Calculated properties

TaFe$_2$P$_2$ (P$\bar{3}$m1, trigonal) by PBEsol => volume 12.9 Å³/atom
BiAlBr$_6$ (R$\bar{3}$, rhombohedral) by SevenNet-0 (machine-learned potential) => volume 31.9 Å³/atom; vs expt.: BiAlBr6 (P-1): volume 33.22 Å³/atom (diffraction)
MnFeNi$_6$ (P4/mmm, tetragonal), at 2 GPa by MACE-MPA-0 (machine-learned potential) => volume 11.2 Å³/atom
Ta$_2$MoMn (Fm$\bar{3}$m, cubic) by MACE-MPA-0 (machine-learned potential) => volume 15.7 Å³/atom
ZrSPo (Pnma, orthorhombic), +3% uniaxial strain along [100] by PET-MAD-S 1.6+D3(BJ) (machine-learned potential) => volume 28.6 Å³/atom
Sc5CuSe6S2 (R3m), -0.5% biaxial strain in the (0001) plane by HSE06 => volume 23.4 Å³/atom
SnCd$_4$S$_2$Te$_3$ (I4mm, tetragonal) by PBEsol => volume 25.2 Å³/atom
C$_{22}$H$_{12}$N$_2$O$_2$S (P$\bar{1}$, triclinic), at 1 GPa by rVV10 => volume 9.4 Å³/atom; vs expt.: C22H12N2O2S (P-1) at ambient pressure: volume 10.21 Å³/atom (173 K, diffraction)
CaTiPt$_6$ (P4/mmm, tetragonal) by PET-MAD-S 1.6 (machine-learned potential) => volume 16.0 Å³/atom
NbO$_2$ (I4$_1$/amd, tetragonal) by r2SCAN+SOC => volume 11.8 Å³/atom; vs expt.: NbO2 (I41/a): volume 11.69 Å³/atom (diffraction)
C9H14I6N2O4 (P21) by rVV10 => volume 14.5 Å³/atom
Pd$_2$GeSi (Pmc2$_1$, orthorhombic) by r2SCAN => volume 15.5 Å³/atom
Mg2Sn2P3Sb (C2) by r2SCAN => volume 27.1 Å³/atom
Mo$_4$CoRh (F$\bar{4}$3m, cubic) by r2SCAN => volume 15.5 Å³/atom
pyrite IrO$_2$, at 5 GPa by PET-OMat-S (machine-learned potential) => volume 9.8 Å³/atom; vs expt.: IrO2 (P42/mnm) at ambient pressure: volume 10.68 Å³/atom (diffraction)
Au2CdGeS3Se (Cm) by r2SCAN => volume 23.8 Å³/atom